formula	space group	system	theory	remark	result	observed
Ba3SrPt3	R-3	(11-20) surface, 9.3 Å film	SG4	-	work function φ 2.3 eV	-
MgCdSSe(110) surface	P4/mmm, #123	film 13.6 angstroms in thickness	r2SCAN+SOC	-	valence band maximum below the vacuum level 5.0 eV	-
K2Ag2ZrTe4	C2	neutral Ag vacancy (site 2 of 2), 36-atom cell	DFT (PBEsol)	-	computed largest energy gap near the Fermi level 1.242 eV; computed E_gap (HOMO-LUMO) 0.000 eV	-
magnesium zinc cadmium sulfide Mg₂ZnCdS₄	Cm, #8	-	PBEsol+D3(BJ)	-	mh* (harmonic average over directions) 0.526 m0	-
copper indium antimonide Cu₂InSb	Pmc2₁, #26	-	hybrid DFT (HSE06)	-	ΔEf 0.0 eV atom⁻¹	-
CdHgTe2	Pnma	(001) surface, 12.0 Å film	TASK	-	valence band maximum below the vacuum level 4.8 eV	-
cesium bismuth chloride Cs₃Bi₂Cl₉	P321, #150	(10-11) facet, film 10.8 angstroms in thickness	N12-SX	-	computed minimum direct band gap 4.129 eV	bulk Cs3Bi2Cl9 (Pnma): smallest direct gap = 4.42 eV (295 K, continuum onset)
MgMn₂P₂O₈F₂	P-1, #2	Sn replacing P (Sn_P), site fraction 1/4	DFT (PBEsol)	-	total spin moment per cell 1 μB; largest on-site spin moment 3.207 μB	-
molybdenum niobium arsenide MoNbAs₃	C2/m, #12	neutral antisite Mo on the Nb sublattice (Mo_Nb), 30-atom host supercell, chemical potentials taken from the elemental phases	BEEF-vdW	doubtful: it includes the strain energy of another functional's geometry	defect formation enthalpy ΔHf 0.4 eV	-
rubidium erbium oxide RbErO₂	R-3m, #166	(11-20) facet, film 3.4 angstroms in thickness	MS1	doubtful: it includes the strain energy of another functional's geometry	surface energy γ 0.7 J/m²	-
Rh3Ni	Fmmm	-	DFT (r2SCAN)	-	near-Fermi-level density of states (DOS, window half-width ≈ 0.4 eV) 1.217 states/eV per atom; electron spin polarization in an energy window around EF -15.83 %; VRH shear modulus G 134.2 GPa; VRH Young's modulus 343.0 GPa; largest on-site spin moment 0.929 μB; VRH Poisson's ratio 0.278	-
intermetallic Sr₂NiCu(10-10) surface	P6₃/mmc, #194	film 3.6 angstroms in thickness	PET-OMat-S (machine-learned potential)	-	surface energy γ 0.8 J/m²	-